TiPd7 (Fm-3m, #225), P = 3 GPa
functional: HSE06
computed bandgap energy: 0.0 eV

Ni3PdPt4Pb4 (I4mm, #107), biaxially strained by -1.5% in the (100) plane
functional: r2SCAN
cell parameter a: 5.677 angstrom
cell length c: 13.14 angstrom
density: 14.85 g/cm^3
mean NN distance: 2.639 angstrom
smallest first-neighbour distance of lead: 2.659 angstrom
distance from Pb to its farthest first-shell neighbor: 3.028 angstrom

WCoNi2Si5 (Imm2)
functional: SOGGA11
density of states N(E) averaged over approximately EF ± 0.2 eV: 0.621 states/eV per atom

Cs4Ag2AsP (Amm2, #38)
functional: r2SCAN
orientationally averaged effective hole mass (harmonic average): 1.167 m_0

SnTe2 (R-3m, #166)
functional: vdW-DF-cx
elastic stiffness coefficient c13: 35.24 GPa
elastic stiffness coefficient c33: 77.97 GPa
elastic stiffness coefficient c44: 5.39 GPa
VRH Poisson's ratio: 0.408

CrWN2 (Pmm2, #25), biaxially strained by +1.6% in the (001) plane
functional: PBEsol
density of states N(E) averaged over approximately EF ± 0.2 eV: 0.641 states/eV per atom
Fermi-surface average of vF: 3.366 10⁵ m/s
E_strained − E_unstrained: 11.90 meV/atom
average in-plane stress (tensile positive): 13.23 GPa

Ca2Cd4Zn3Ga (P-4m2, #115)
functional: LDA
remark: doubtful
density of states N(E) averaged over approximately EF ± 0.2 eV: 0.414 states/eV per atom

SrIn2O4 (I4/mmm, #139)
functional: rev-vdW-DF2
Debye temperature from elastic constants: 390.2 K

MgGa2GeN4 (Pmm2, #25)
functional: HSE06
configurational energy (I-42m ordering taken as zero): 64.67 meV/atom

H3GaNF3 (Aem2, #39), biaxially strained by +2.25% in the (010) plane
functional: r2SCAN
distance from F to its farthest first-shell neighbor: 1.975 angstrom
(010) out-of-plane strain: -1.575 %

Ge6Si5C3 (Cm, #8), P = 4 GPa
functional: PET-OMAD-S (machine-learned potential)
mean atomic volume: 16 Å3/atom

Ag2Cd3Sn (C2/m, #12)
functional: r2SCAN
density: 8.956 g/cm^3
mean NN distance: 2.988 angstrom
cell parameter a: 9.793 angstrom
lattice parameter b: 4.321 angstrom
cell length c: 6.162 angstrom
lattice angle β of the conventional cell: 107.2 deg

Mn2CoGe (P4/mmm, #123)
functional: PBEsol+SOC
magnetic moment per atom: 1.3 μB per atom
lab value: Mn2CoGe (F-43m): saturation moment per atom 0.7475 μB (polycrystal, 5 K, SQUID)

BaPbAl4S8 (P422), +3% biaxial strain in the (100) plane, other dimensions held
functional: PBEsol
computed bandgap energy: 3.0 eV

Ag2NiAu (P4/mmm)
functional: MVS
remark: doubtful: the average over energy may be far from the value at the Fermi level itself, and can even change the other way
density of states N(E) averaged over approximately EF ± 0.2 eV: 0.617 states/eV per atom

InGa3P2Sb2 (Cmm2, #35), uniaxial strain ε = +3% along [100]
functional: HSE06
computed bandgap energy: 0.6 eV

Cs3TaSe3Te (Cmc21, #36)
functional: PET-OMat-S (machine-learned potential)
formation energy per atom: -1.1 eV atom⁻¹

InSb (Cmcm, #63), biaxially strained by -1% in the (010) plane
functional: PBEsol
mean atomic volume: 27 Å3/atom
lab value: unstrained InSb (F-43m): volume 33.85 Å³/atom (diffraction)

Ta2Co3NiSi6 (R3m, #160), P = 6 GPa
functional: r2SCAN
cell parameter a: 3.790 angstrom
cell length c: 38.78 angstrom
density: 7.910 g/cm^3
mean NN distance: 2.291 angstrom
smallest first-neighbour distance of nickel: 2.318 angstrom
distance from Ni to its farthest first-shell neighbor: 2.328 angstrom

TiCl3, sheet, +2% uniaxial strain along a shortest lattice vector
functional: WC
magnetic moment per atom: 0.2 μB per atom

HfZr2NbSe8 (P2/m, #10)
functional: LDA
remark: doubtful: it includes the strain energy of another functional's geometry
formation energy per atom: -1.2 eV atom⁻¹

Ge3SiC4 (Pm)
functional: LDA
density of states N(E) averaged over approximately EF ± 0.2 eV: 0.221 states/eV per atom

Zr3InN2 (P63/mmc), at 8 GPa
functional: PBEsol
mean atomic volume: 15 Å3/atom

LaRuVSi2 (I-4m2, #119)
functional: r2SCAN
magnetic moment per atom: 0.2 μB per atom

Rb3CsAg2Bi2 (Pm, #6)
functional: PBEsol
remark: without LO-TO splitting
highest Γ-point phonon frequency: 169 cm^-1

URhGa (P-62m, #189)
functional: PBEsol
magnetic moment per atom: 0.6 μB per atom
lab value: saturation moment per atom 0.39 μB (1.8 K, spontaneous magnetisation along c)

EuNi2Ga (P63/mmc, #194)
functional: AM05+U
computed bandgap energy: 0.0 eV

Al3P2As (C2/c, #15)
functional: LDA
remark: doubtful: it includes the strain energy of another functional's geometry
configurational energy (Immm ordering taken as zero): 0.414 meV/atom

Si4CSn3 (Pmm2, #25)
functional: PET-MAD-S 1.6 (machine-learned potential)
bulk modulus B: 71 GPa

Ti4CoGa3 (P4/mmm, #123)
functional: PET-OMat-S (machine-learned potential)
mean atomic volume: 15 Å3/atom

UCu2P2O10 (C2/m, #12), biaxially strained by +3% in the (010) plane
functional: PBEsol+U+D3(BJ)
magnetic moment per atom: 0.0 μB per atom

GeSi5 (P3m1, #156)
functional: HSEsol
computed bandgap energy: 0.8 eV